DFT results

crystal & space group & expt. & theory & cell volume per atom [Å³ per atom] \\
\hline
CdZnO2 & P3m1 & - & PET-OMat-S (machine-learned potential) & 14.6 \\
BiGaInSb & R3m & - & PET-MAD-S 1.6 (machine-learned potential) & 33.7 \\
Ga$_6$PSb$_5$ & Cm & - & PBEsol & 27.0 \\
chalcopyrite-type GeP$_2$Zn & - & volume 20.05 Å³/atom (diffraction) & PBEsol & 19.7 \\